With PET-OMAD-S+D3(BJ) (machine-learned potential), we obtain for tetradymite-type Sb2SeTe2 (R-3m) (-0.8% biaxial strain in the (0001) plane) (remark: without LO-TO splitting) a top zone-centre optical mode of 179 cm⁻¹. Experiment gives unstrained Sb2SeTe2 (rhombohedral tetradymite-type, R-3m) a highest zone-centre phonon of 168 cm⁻¹ (300 K, polarised micro-Raman).

With HSEsol, we obtain for Co2RuO4 (Imma) a maximum spin magnetic moment on a single atom of 2.462 Bohr magnetons.

Calculations on TiO₂ (Fd3̄m) with PET-OMat-S (machine-learned potential) yield a ΔE relative to P6222 of -14.16 meV atom⁻¹.

Calculations on Sn3SiO8 (Cmmm) (at 5 GPa) with GGA-PBE yield a calculated band-gap energy of 1.4 eV.

With EAM (force field), we obtain for B11 ZrAg (remark: doubtful: it relaxed to a cell whose proportions differ from the given one's by over 8%) an elastic constant C44 of 62.65 GPa, a Voigt-Reuss-Hill Poisson ratio ν_VRH of 0.395, an aggregate compressional wave velocity VP of 4.198 km s⁻¹, a polycrystalline shear wave velocity of 1.751 km s⁻¹ and a Debye temperature from elastic wave velocities of 216.0 K.

With r²SCAN, we obtain for CdCu₂ (I4/mmm) (on the lattice of ScCu2) a mean NN distance of 2.625 Å and a mean Cd-site bond distance (CN = 10) of 2.739 Å.

Calculations on Ba₂SnTiO₆ (P4/mmm) with r²SCAN (remark: doubtful) yield a reciprocal of the direction-averaged inverse hole effective mass of 1.415 m0.

Calculations on KNaO (F4̄3m) (at 5 GPa) with GW (G0W0@PBE) yield a calculated min. direct gap of 3.964 eV.